crystal	symmetry	case	functional	remark	result	observed
Ti<sub>3</sub>As	Pm-3n	-	DFT-r2SCAN	-	density of states within about 0.2 eV of the Fermi energy 1.432 states/eV per atom	-
CaLaPTe	R3m	-	DFT-HSE06	-	computed minimum vertical band gap 2.082 eV; direction-averaged hole mass m<sub>h</sub> (harmonic mean) 0.356 m_e	-
KAg2PCl6	R3	-	WC	-	m<sub>e</sub>* 1.41 m_e	-
Mn<sub>2</sub>CuPb	F-43m	-	DFT-PBEsol	-	net magnetic moment μ 0.11 Bohr magnetons per atom	-
Co<sub>5</sub>Ni<sub>3</sub>	Cmmm	uniaxially strained by +2.25% along [100], zero transverse strain	MEAM (force field)	-	strain energy per atom 5.058 meV/atom; uniaxial stress σ (positive in tension) 6.403 GPa	-
Co<sub>3</sub>Ni	P6<sub>3</sub>/mmc	-	PBEsol+SOC	-	net magnetic moment μ 1.36 Bohr magnetons per atom	-
Nb3ZnIn2	P4/mmm	-	SG4	doubtful	density of states within about 0.2 eV of the Fermi energy 0.380 states/eV per atom	-
LaHfPO<sub>6</sub>	P312	-	DFT-r2SCAN	-	volume per atom 12.6 Å^3/atom	-
RbIrS<sub>2</sub>	P-3m1	-	r2SCAN+D3(BJ)	-	m<sub>e</sub>* 0.45 m_e	-
TaPt6Pb	Cmmm	Cmmm order	BEEF-vdW	doubtful: it includes the strain energy of another functional's geometry	formation energy from the elements -0.31 eV atom⁻¹	-
WMn<sub>2</sub>Zn	P4/mmm	-	WC	-	density of states within about 0.2 eV of the Fermi energy 0.898 states/eV per atom; Fermi-surface average of v<sub>F</sub> 1.609 10⁵ m/s; spin polarisation of the electronic states near the Fermi level -71.10 %; highest spin magnetic moment among all atomic sites 1.056 μ_B	-
RuCo<sub>2</sub>Ni<sub>2</sub>Si<sub>10</sub>	R3m	-	AM05	-	density of states within about 0.4 eV of the Fermi energy 0.266 states/eV per atom	-
Hg3Zn2Te5	Cm	-	DFT-r2SCAN	-	m<sub>e</sub>* 0.03 m_e	-
4H-GeC	-	-	evGW@r2SCAN	-	computed minimum vertical band gap 4.516 eV	-
ZrNb<sub>2</sub>CrC<sub>4</sub>	R3m	-	DFT-PBEsol	-	formation energy from the elements -0.49 eV atom⁻¹	-
Rh2Pd2SbAs	P4mm	-2% uniaxial strain along [110]	DFT-HSE06	-	density of states within about 0.2 eV of the Fermi energy 0.120 states/eV per atom	-
TaW<sub>2</sub>S<sub>6</sub>	Cm	-	rev-vdW-DF2	-	volume per atom 18.2 Å^3/atom	-
LiMgFeO<sub>3</sub>	Imm2	ε_[001] = +0.75%, uniaxial	DFT-HSE06	-	computed band gap E<sub>g</sub> 3.43 eV	-
KrF<sub>3</sub>	P2<sub>1</sub>/c	1.5 GPa	r2SCAN+D3(BJ)	-	computed band gap E<sub>g</sub> 3.02 eV	-
FeCuC<sub>5</sub>N<sub>6</sub>O	I4mm	biaxially strained by +1.6% in the (110) plane	DFT-PBEsol	-	volume per atom 19.7 Å^3/atom	-
Mg<sub>2</sub>HfAsO<sub>6</sub>	R3	-	DFT-PBEsol	doubtful: the average over energy may be far from the value at the Fermi level itself, and can even change the other way	density of states within about 0.2 eV of the Fermi energy 0.347 states/eV per atom	-
NaPtO<sub>6</sub>I	P312	-	MACE-MPA-0 (machine-learned potential)	-	formation energy from the elements -0.87 eV atom⁻¹	-
Sr<sub>6</sub>SSe<sub>3</sub>Te<sub>2</sub>	C2/m	-	DFT-HSE06	-	volume per atom 32.5 Å^3/atom	-
Ag2MgSnSe2Te2	C2	-	DFT-HSE06	-	volume per atom 30.5 Å^3/atom	-
AuSbTe<sub>2</sub>	Amm2	-	DFT-r2SCAN	-	density of states within about 0.2 eV of the Fermi energy 0.383 states/eV per atom; Fermi-surface average of v<sub>F</sub> 8.835 10⁵ m/s	-
HgGe<sub>2</sub>O<sub>5</sub>	P-1	-	AK13	doubtful	direction-averaged hole mass m<sub>h</sub> (harmonic mean) 3.306 m_e	-
MoF<sub>6</sub>	Im-3m	6 GPa	rev-vdW-DF2	-	volume per atom 14.8 Å^3/atom	MoF6 (Pnma) at ambient pressure: volume = 14.84 Å³/atom (diffraction)
Nb<sub>2</sub>VPd<sub>12</sub>	I4/m	-	SevenNet-0 (machine-learned potential)	-	volume per atom 15.5 Å^3/atom	-
LiO<sub>2</sub>I	P4<sub>2</sub>/ncm	-	rev-vdW-DF2	-	volume per atom 14.0 Å^3/atom	-
Au	R-3m	-	HSE03+SOC	-	computed band gap E<sub>g</sub> 0.00 eV	Au (Fm-3m): band gap = 0 eV (a metal, no gap)
Pb<sub>2</sub>Cd<sub>4</sub>Se<sub>3</sub>Te<sub>3</sub>	Cm	-	CAM-B3LYP	-	computed band gap E<sub>g</sub> 3.62 eV	-
TaW<sub>2</sub>Re<sub>4</sub>	I4mm	-	DFT-r2SCAN	-	formation energy from the elements 0.02 eV atom⁻¹	-